Computed values

compound	symmetry	case	method	remark	result	observed
Li5Tl2	R-3m	In substituting for Tl, 1 in 8	SevenNet-0 (machine-learned potential)	-	energy of substitution -0.16 eV	-
HfTi2Sb (hafnium titanium antimonide)	Cmcm	(010)-oriented surface, 10.0 Å thick layer	hybrid DFT (HSE06)	-	near-Fermi-level density of states (DOS, window half-width ≈ 0.2 eV) 0.546 states/eV per atom	-
Cu-Zn-Al compound Cu5Zn2Al	I4/mmm	(100)-oriented surface, 5.6 Å thick layer	DFT (LDA)	-	workfunction 4.40 eV	-
ZnCd5Se5Te	Pmm2	point defect Ga_Cd (site 5 of 5), sublattice concentration 1/10	WC	doubtful	total magnetization of the cell 0.157 μ_B; maximum site-projected spin moment 0.041 μ_B	-
TaSnPtS6 (tantalum tin platinum sulfide)	Cm	nanosheet, 2-layer	hybrid DFT (HSE06)	-	near-Fermi-level density of states (DOS, window half-width ≈ 0.2 eV) 0.293 states/eV per atom	-
Mg-Pd-Al compound Mg5PdAl	P4/mmm	neutral point defect Pd_Al, periodic cell with 56 atoms	HSEsol	-	near-Fermi-level density of states (DOS, window half-width ≈ 0.4 eV) 0.303 states/eV per atom	-
PtY6Te3S2	C2/m	point defect Br_S, sublattice concentration 1/8	DFT (r2SCAN)	-	near-Fermi-level density of states (DOS, window half-width ≈ 0.4 eV) 0.412 states/eV per atom	-
Zr-Ag-Zn compound Zr4AgZn	P4/mmm	-	HISS+SOC	-	near-Fermi-level density of states (DOS, window half-width ≈ 0.2 eV) 0.479 states/eV per atom	-
NiSn	-	(11-20) film, about 14 Å thick	r2SCAN-L	-	workfunction 4.49 eV	-
LaAlPbGe (lanthanum aluminum lead germanide)	P3m1	-	OFR2	-	near-Fermi-level density of states (DOS, window half-width ≈ 0.4 eV) 0.472 states/eV per atom	-
α-arsenic telluride	C2/m	-	hybrid DFT (HSE06)	-	theoretical max. energy gap near EF 0.827 eV; theoretical energy separation between the highest filled and lowest empty states 0.827 eV	band gap = 0.43 eV
Sc-Cu-Zn compound Sc3Cu7Zn2	C2/m	neutral point defect v_Cu (7-fold site), periodic cell with 36 atoms	hybrid DFT (HSE06)	-	near-Fermi-level density of states (DOS, window half-width ≈ 0.4 eV) 0.501 states/eV per atom	-
Hg2Sb2O7 (mercury pyroantimonate)	Fd-3m	neutral point defect v_O (2-fold site), relative to the pure elements, supercell of 44 atoms	DFT (r2SCAN)	-	defect formation enthalpy ΔHf 3.47 eV	-
ordered Pd4Te0.5S0.5	P-4	-	DFT (r2SCAN)	-	average volume per atom 16.0 Å³/atom	-
Ag2Te3	Immm	(001) surface, 5.0 Å film	hybrid DFT (HSE06)	doubtful: it includes the strain energy of another functional's geometry	γ_surf 0.30 J m⁻²	-
(11-20) Ge4S2SeTe surface	R3m	9.8 Å thick layer	DFT-PBEsol	-	EA 4.16 eV	-
Mg14ZrAl	Amm2	Au substituting for Mg (site 5 of 7), 1 in 28	HISS	-	near-Fermi-level density of states (DOS, window half-width ≈ 0.4 eV) 0.363 states/eV per atom	-
ordered FeSi0.5Ge0.5	P4/mmm	-	DFT (LDA)	doubtful	near-Fermi-level density of states (DOS, window half-width ≈ 0.4 eV) 0.538 states/eV per atom	-
MgSc2HfO6 (magnesium scandium hafnium oxide)	R3	neutral point defect v_Sc (site 1 of 2), relative to the pure elements, supercell of 40 atoms	DFT-PBEsol	-	defect formation enthalpy ΔHf 13.15 eV	-
Al3GaInY2N7	Cm	-	DFT-PBEsol	-	formation energy referenced to the Cm phases of In3GaAl3N7 and Y3GaAl3N7 0.509 meV atom⁻¹	-
Sn2Te2Se	R-3m	sheet, 1 layer	DFT (LDA)	-	cleaving energy 0.30 J m⁻²	-
Y2NBi	-	film, in (100) orientation,, thickness ≈ 11 Å, indices referred to the ordered cell, La substituted for the outermost Y	hybrid DFT (HSE06)	-	theoretical bandgap 0.00 eV	-
Co2AlSi (cobalt aluminum silicide)	Fm-3m	-	DFT-PBEsol	-	magnetization M 0.27 μ_B/atom	-
BaPdAuGe2 (barium palladium gold germanide)	Cmme	point defect Sr_Ba, sublattice concentration 1/6	DFT (r2SCAN)	-	near-Fermi-level density of states (DOS, window half-width ≈ 0.4 eV) 0.467 states/eV per atom	-
HfTa2N (hafnium tantalum nitride)	P4/nmm	-	DFT (r2SCAN)	-	average volume per atom 15.1 Å³/atom	-
Hf2AgZn2	P4/mbm	-	DFT-PBEsol	-	compression modulus 128 GPa	-
KH4F5	I41/a	-	revPBE0	-	theoretical max. energy gap near EF 10.58 eV; theoretical energy separation between the highest filled and lowest empty states 10.58 eV	-
wolframite-type ScNbO4	P2/c	Y substituting for Sc, 1 in 4	DFT (r2SCAN)	-	a-axis lattice constant 4.895 Å; lattice constant b 5.681 Å; unit-cell parameter c 5.137 Å; mean distance between the dopant and its 6 nearest neighbours 2.249 Å; atomic volume change ΔΩ/Ω0 2.221 %	-
BaNiSb (barium nickel antimonide)	P213	(001)-oriented surface, 13.6 Å thick layer	DFT (r2SCAN)	-	γ_surf 0.64 J m⁻²	-
Nb2Ta3C2N3	P3m1	neutral point defect C_N (next to 6 Nb), relative to the pure elements, supercell of 40 atoms	r2SCAN+SOC	-	defect formation enthalpy ΔHf 2.18 eV	-
Cs2Ag2HfSe4 (cesium silver hafnium selenide)	C222	point defect Sc_Hf, sublattice concentration 1/4	hybrid DFT (HSE06)	-	theoretical max. energy gap near EF 2.656 eV; theoretical energy separation between the highest filled and lowest empty states 0.000 eV	-
ScAl2GaO6 (scandium aluminum gallium oxide)	R3	-	DFT-PBEsol	-	Debye temperature ΘD from the average sound velocity 752.5 K	-